Simulation summary

| Formula | Space group | Case | Theory | Remark | Result | experiment |
|---|---|---|---|---|---|---|
| Al6CoSi2 | #157 | substitutional Ni on the Si site (Ni_Si), 1 of 12 replaced | HSE06 | doubtful | substitution energy -1.3 eV | - |
| Ag2SiTe3 | Cmc21 | - | SevenNet-0 (machine-learned potential) | - | enthalpy of formation -0.1 eV per atom | - |
| Ba2CuGe2O7 | P-421m | (100) surface, 12.7 Å film | HSE06 | - | surface energy per unit area 1.5 J/m2 | - |
| InAlCl6 | C2 | sheet, 4 layers | MACE-MPA-0+D3(BJ) (machine-learned potential) | - | energy of cleavage 0.2 J/m2 | - |
| CoFe2(110) | #139 | 7.9 Å slab | PBEsol | - | magnetic moment 2.4 μB/atom | - |
| OPdTi2Zr | #140 | substitutional N on the O site (N_O), 1 of 6 replaced | HSE06 | - | substitution energy 1.3 eV | - |
| Nb3Cr | Fm-3m | - | HISS | - | density of electronic states g(E) within roughly 0.2 eV on either side of the Fermi level 0.995 states/eV per atom; average Fermi velocity 5.309 10⁵ m/s | - |
| NSc2Zn | #63 | - | HSE12s | - | density of electronic states g(E) within roughly 0.2 eV on either side of the Fermi level 0.367 states/eV per atom | - |
| Sc2TeSe | R3m | - | r²SCAN | - | density of electronic states g(E) within roughly 0.4 eV on either side of the Fermi level 0.461 states/eV per atom | - |
| Al6As5P | #5 | neutral As vacancy (V_As) (site 3 of 3), pure-element reservoirs, 48-atom supercell | revTPSS | doubtful: it includes the strain energy of another functional's geometry | energy of formation 4.0 eV | - |
| CsPb2Cl5 | Immm | - | HSE06 | - | calculated band gap Eg 4.3 eV | CsPb2Cl5 (I4/mcm): optical gap = 4.46 eV (powder, diffuse reflectance onset) |
| Cu3Ge | Pm-3m | (111) surface, 14.8 Å film | r2SCAN+SOC | doubtful: it includes the strain energy of another functional's geometry | surface energy per unit area 1.0 J/m2 | - |
| Hf3Si2 | #127 | neutral Hf self-interstitial (Hf_i), 30-atom supercell, Hf-rich conditions | r2SCAN+SOC | doubtful: it includes the strain energy of another functional's geometry | energy of formation 6.0 eV | - |
| BiCl6CuTl(100) | #5 | 10.4 Å slab | PBEsol | - | magnetic moment 0.1 μB/atom | - |
| Fe3LaTa2 | #123 | - | HSE06 | - | density of electronic states g(E) within roughly 0.2 eV on either side of the Fermi level 0.524 states/eV per atom | - |
| PtSbYb(110) | #216 | 11.5 Å slab | HSE06 | - | density of electronic states g(E) within roughly 0.2 eV on either side of the Fermi level 0.537 states/eV per atom | - |